First-principles data

Fe3Al2Ge in P-3m1 / PBEsol / net magnetization: 0.16 μB per atom
rhombohedral CrZnF6 in #148, uniaxial strain ε = +1.2% along [0001] / HSE06 / net magnetization: 0.25 μB per atom
hexagonal AlTiGe in #189 / rSCAN / net magnetization: 0.19 μB per atom
D022 VPd3 in I4/mmm, +2% biaxial strain in the (001) plane / r²SCAN / net magnetization: 0.37 μB per atom
Ni3In in Pm-3m, +2% uniaxial strain along [110] / PBEsol / net magnetization: 0.17 μB per atom
B2 ZnMn in Pm-3m / vdW-DF / net magnetization: 1.50 μB per atom
tetragonal AuCrSc2C in #123, pressurized to 4 GPa / HSE12s / net magnetization: 0.55 μB per atom
orthorhombic Zn2Ni2Co3FeN2 in #69 / r²SCAN / net magnetization: 0.70 μB per atom
B19 AuTi in #51, biaxially strained by -3% in the (100) plane / LDA / net magnetization: 0.00 μB per atom
monoclinic Pd4YNdLa2 in #8 / PBEsol / net magnetization: 0.45 μB per atom
L21 GaCo2Fe, uniaxial strain ε = -0.75% along [111] / rSCAN / net magnetization: 1.29 μB per atom [experiment: unstrained GaCo2Fe (Fm-3m): saturation moment per atom = 1.26 μB]
anti-ThCr2Si2-type BiGd2O2, uniaxial strain ε = +0.5% along [001] / BEEF-vdW / net magnetization: 2.79 μB per atom
tetragonal Cu2SiO4 in #122, biaxially strained by +0.8% in the (001) plane / MS-B86bl / net magnetization: 0.29 μB per atom
trigonal Sm2BaO3 in #164 / PBEsol / net magnetization: 1.91 μB per atom
CeAg2Cd in Fm-3m / PBEsol+SOC / net magnetization: 0.16 μB per atom
monoclinic TlMoOCl4 in #5, biaxially strained by -0.75% in the (100) plane / HSE06 / net magnetization: 0.14 μB per atom
VAg4 in C2/m / HISS / net magnetization: 0.00 μB per atom
CaMnSn in P4/nmm, on the lattice of CaRhSn / HSE06 / net magnetization: 1.58 μB per atom
monoclinic NiZn5O6 in #12 / WC / net magnetization: 0.17 μB per atom
rhombohedral FeLaO3 in #167, pressurized to 5 GPa / LDA / net magnetization: 0.59 μB per atom [experiment: FeLaO3 (orthorhombic perovskite, Pnma) at ambient pressure: saturation moment per atom = 0.0088 μB (single crystal, in a saturating field, weak ferromagnetic moment of canted antiferromagnet, bulk)]
hexagonal FeGe in #191, -3.6% [1-100] uniaxial strain, lateral dimensions fixed / r2SCAN+rVV10 / net magnetization: 1.04 μB per atom [experiment: unstrained FeGe (B20, P213): saturation moment per atom = 0.5 μB (bulk, field-saturated helimagnet)]
tetragonal MnK2Cl4Br2 in #139, biaxially strained by -1.2% in the (001) plane / HSE06 / net magnetization: 0.33 μB per atom
hcp Co in P63/mmc, +1.5% shear strain between [1-100] and [0001] / LDA (VWN) / net magnetization: 1.54 μB per atom [experiment: unstrained Co (hcp, P63/mmc): saturation moment per atom = 1.74 μB (bulk)]
orthorhombic InAgPdCo in #47 / AM05+SOC / net magnetization: 0.30 μB per atom
quaternary Heusler SnNiCoMn in #216, biaxially strained by +1% in the (001) plane / PBEsol / net magnetization: 1.19 μB per atom [experiment: unstrained SnNiCoMn (F-43m): saturation moment per atom = 1.2 μB (5 K, magnetisation isotherm to 50 kOe)]
AlMn2B2 MAB phase, +3% (001) biaxial strain, out-of-plane dimension fixed / BEEF-vdW / net magnetization: 0.19 μB per atom
orthorhombic CrCuO2 in #63, uniaxial strain ε = -3% along [100] / B3PW91 / net magnetization: 0.00 μB per atom
CsCl-type RhMn / optPBE-vdW / net magnetization: 2.05 μB per atom
cubic ScGd3C in #221, same cell size and shape as Gd3ScO / TM (remark: doubtful) / net magnetization: 4.60 μB per atom
hexagonal VNbZrN3 in #182 / PBEsol / net magnetization: 0.02 μB per atom
ε-Co3N, biaxially strained by -2.25% in the (11-20) plane / PBEsol / net magnetization: 0.59 μB per atom
tetragonal Mn3V2Ti in #123 / r²SCAN (remark: doubtful) / net magnetization: 0.21 μB per atom